Simulation summary

Task: estimate the PET-OMAD, Reuss's bound at 300 K, on a structure that the potential relaxed and DFT didn't result for BaV2O6·H2O (space group P212121).
Answer: bulk modulus 26 GPa

Task: estimate the r²SCAN+D3 result for alpha-AgGaO2 (space group R-3m).
Answer: bulk modulus 165 GPa
Experimentally, AgGaO2 (R-3m) has a bulk modulus of 172 GPa (delafossite, powder, high-pressure X-ray diffraction).

Task: estimate the PBE, Reuss's bound, as under hydrostatic pressure result for NiSO4·H2O (space group C2/c).
Answer: bulk modulus 56 GPa
In the lab, NiSO4·H2O (C2/c) shows a bulk modulus of 63.4 GPa (single crystal, single-crystal XRD in a diamond-anvil cell to 2.3 GPa).

Task: estimate the r²SCAN+U, Reuss's bound at 300 K result for rhodochrosite (manganese carbonate) (space group R3̄c, rhombohedral).
Answer: bulk modulus 101 GPa
In the lab, it shows a bulk modulus of 107 GPa.

Task: estimate the revPBE result for Cs2W3O9(TeO3) (space group P63).
Answer: bulk modulus 36 GPa

Q: What does optB88-vdW give for Mg7Si4O14(OH)2 (space group C2)?
A: The bulk modulus is 139 GPa.
Experiment gives Mg1.75SiH0.5O4 (alloy, hydrous wadsleyite, Imma) a bulk modulus of 153 GPa (single crystal, 298 K, K0' fixed at 4, X-ray diffraction).

Task: estimate the LAK result for ilmenite FeTiO3 (space group R-3).
Answer: bulk modulus 196 GPa
In experiments on FeTiO3 (R-3), the bulk modulus is 177 GPa (high-pressure X-ray diffraction).

Q: What does vdW-DF-cx give for cesium tetrachloromercurate (Cs₂HgCl₄) (space group Pnma, orthorhombic)?
A: The bulk modulus is 10 GPa.

Task: estimate the PET-OMat, Reuss's bound at 300 K, on a structure that the potential relaxed and DFT didn't result for ZB indium phosphide.
Answer: bulk modulus 57 GPa
As measured, it has a bulk modulus of 71 GPa (from measured elastic constants).

Task: estimate the r²SCAN, Reuss's bound at 300 K result for CaCu5-type lanthanum pentanickel.
Answer: bulk modulus 139 GPa
Experiment gives it a bulk modulus of 137.4 GPa (ultrasound).

Task: estimate the HSE06+D3 result for EuB6 (space group Pm-3m).
Answer: bulk modulus 162 GPa
When it is measured, the bulk modulus is 141 GPa.

Q: What does r²SCAN+D3, Reuss's bound, as under hydrostatic pressure give for aragonite-type strontium carbonate?
A: The bulk modulus is 64 GPa.
When it is measured, the bulk modulus is 59 GPa (strontianite (aragonite type), single crystal, 298 K, adiabatic, from single-crystal stiffnesses, Brillouin spectroscopy).

Q: What does HSEsol give for Ca3Ga3TaSi2O14 (space group P321)?
A: The bulk modulus is 115 GPa.

Q: What does vdW-DF-cx give for α-magnesium orthosilicate?
A: The bulk modulus is 121 GPa.
When it is measured, the bulk modulus is 128.6 GPa (α, olivine, ultrasonic).

Task: estimate the SCAN result for 413 MAX phase Ti₄AlN₃.
Answer: bulk modulus 214 GPa
In the lab, it shows a bulk modulus of 216 GPa (powder, synchrotron X-ray diffraction in a diamond anvil cell to 55 GPa).

Task: estimate the vdW-DF3-opt2 result for fluorite-type In₂Au.
Answer: bulk modulus 60 GPa